Task: estimate the r²SCAN result for Cd4RbAs3 [R-3m].
Answer: elastic shear modulus 21 GPa and Young's modulus E 53 GPa

Task: estimate the LDA result for GaSc3N2 [P63/mmc].
Answer: elastic shear modulus 101 GPa and Young's modulus E 245 GPa

Q: What does r²SCAN give for DyTiSi [P4/nmm]?
A: The elastic shear modulus is 60 GPa and the Young's modulus E is 148 GPa.

Task: estimate the r2SCAN+rVV10 result for RuB4 [Pnnm].
Answer: elastic shear modulus 160 GPa and Young's modulus E 402 GPa

Task: estimate the GGA-PBEsol result for V3GeN [Cmcm].
Answer: elastic shear modulus 91 GPa and Young's modulus E 238 GPa

Task: estimate the r²SCAN result for ZnNiPr2 [P21/m].
Answer: elastic shear modulus 12 GPa and Young's modulus E 34 GPa

Task: estimate the r²SCAN result for Al2MnO4 spinel [Fd-3m].
Answer: elastic shear modulus 83 GPa and Young's modulus E 218 GPa
Measurements on it find a shear modulus of 88.7 GPa (single crystal, Brillouin scattering).

Q: What does r²SCAN give for W5Ta [Cmmm]?
A: The elastic shear modulus is 142 GPa and the Young's modulus E is 367 GPa.

Q: What does r²SCAN give for CuWTi [P4/nmm]?
A: The elastic shear modulus is 90 GPa and the Young's modulus E is 233 GPa.

Task: estimate the r²SCAN result for Ru3CoSr2Si4 [P-4m2].
Answer: elastic shear modulus 67 GPa and Young's modulus E 159 GPa

Q: What does r²SCAN give for rock-salt LaSe [Fm-3m]?
A: The elastic shear modulus is 34 GPa and the Young's modulus E is 88 GPa.

Q: What does r2SCAN+rVV10 give for LaOTeSe2 [P4/nmm]?
A: The elastic shear modulus is 30 GPa and the Young's modulus E is 79 GPa.